DFT (PBEsol) run on Pb3SnS3Se (space group R3m) finished: formation energy = -0.53 eV per atom
PET-OMAD-S (machine-learned potential) run on Hg4SSe3 (space group P-4m2) finished: bulk modulus = 52 GPa
DFT (PBEsol) run on Ca6SeS5 (space group P-62m) (remark: without LO-TO splitting) finished: highest zone-center phonon = 304 cm⁻¹
DFT (PBEsol) run on CaLaIr2 (space group Fm-3m) finished: formation energy = -0.27 eV per atom
B3PW91 run on NaLiBe2As2 (space group P-3m1) finished: calculated smallest direct gap = 2.998 eV
SCAN run on Y2S2Se (space group Immm), at the lattice parameters of Sc2S2Se finished: calculated smallest direct gap = 2.167 eV
rMGGAC run on tellurium (Te) (space group P3121), -0.5% [0001] uniaxial strain finished: calculated band gap = 1.14 eV; vs measured: unstrained Te (P3121): band gap 0.33 eV
PET-OMAD-S (machine-learned potential) run on In3As2Sb (space group I-4m2) finished: formation energy = -0.14 eV per atom
r2SCAN meta-GGA run on Hf2Mn3Ir (space group R-3m) (remark: not the ground state) finished: density of states within about 0.2 eV of the Fermi level = 0.588 states/eV per atom, spin polarisation near the Fermi level = 11.54 %, largest spin moment on one atom = 3.252 μB
TM run on Y2TiIn2 (space group Immm) finished: magnetic moment = 0.36 μB per atom
DFT (PBEsol) run on FeO (space group Cmc21), on the lattice of MnO finished: mean distance to the nearest neighbour = 1.959 Å, mean distance from the Fe site to its 4 nearest neighbours = 1.988 Å
PET-OMAD-S (machine-learned potential) run on Nb2CrCu (space group Fm-3m) finished: bulk modulus = 178 GPa
DFT (PBEsol) run on YSn2N3 (space group I4/mmm) finished: volume = 14.2 Å³ per atom
r2SCAN meta-GGA run on SnSi3 (space group P-4m2), at 2 GPa finished: lattice constant a = 4.001 Å, lattice constant c = 5.705 Å, density = 3.691 g/cm³, mean distance to the nearest neighbour = 2.418 Å, shortest distance from Sn to its first shell of neighbours = 2.542 Å, longest distance from Sn to its first shell of neighbours = 2.542 Å
HSE06 hybrid DFT run on Zn2GeTe4 (space group I-42m), -1.5% uniaxial strain along [100] finished: volume = 31.1 Å³ per atom
DFT (PBEsol) run on YSc2AlN4 (space group Pmmm) (remark: without LO-TO splitting) finished: highest zone-center phonon = 637 cm⁻¹
HSE06 hybrid DFT run on CrPt2Ni (space group P4/mmm) finished: calculated band gap = 0.00 eV
rigid-ion Morse (force field) run on pyrochlore-type scandium disilicate, at 8 GPa finished: volume = 9.4 Å³ per atom; vs measured: Sc2Si2O7 (C2/m) at ambient pressure: volume 11.47 Å³/atom (diffraction)
r2SCAN meta-GGA run on CsLaSeTe (space group R3m) finished: electron effective mass = 0.58 electron masses
HSE06+BSE run on ScZnAlO4 (space group R3m), under uniaxial strain of -3.6% in the [0001] direction, other dimensions fixed finished: binding energy of the lowest direct exciton = 0.490 eV, energy of the lowest bright exciton = 4.847 eV, refractive index at 589 nm with excitons = 1.993
HSE06 hybrid DFT run on LaZnIn2 (space group P4/mmm) finished: density of states within about 0.2 eV of the Fermi level = 0.304 states/eV per atom, mean Fermi velocity = 8.414 10⁵ m/s
DFT (PBEsol) run on LiTl2AlF6 (space group Fm-3m) finished: volume = 13.3 Å³ per atom
DD-PBE0 run on rhombohedral selenium (space group R-3), at 2 GPa finished: calculated smallest direct gap = 1.794 eV; vs measured: Se (P3221) at ambient pressure: smallest direct gap 1.95 eV (at an unstated temperature)
LAK run on Hg5S3Te2 (space group I-4m2) (remark: doubtful: it includes the strain energy of another functional's geometry) finished: formation energy = -0.01 eV per atom